[LDA] orthorhombic AsIn4N3 (Pmm2), at 5 gigapascals: density of states within about 0.2 eV of the Fermi energy = 0.096 states/eV per atom
[PBEsol] monoclinic Cu2GeSe3 (Cm): V/N = 21 Å3/atom [observed: Cu2GeSe3 (Cc): volume 21.48 Å³/atom (293 K, diffraction)]
[LDA] HfSSe, 2D form, uniaxial strain of +0.8% parallel to the shortest primitive vector: E_strain = 0.389 meV per atom, uniaxial membrane stress (negative in compression) = 0.615 N/m
[PBE+U] Na2LiCrF7 (Ima2): largest single-site spin moment (m_max) = 2.020 μ_B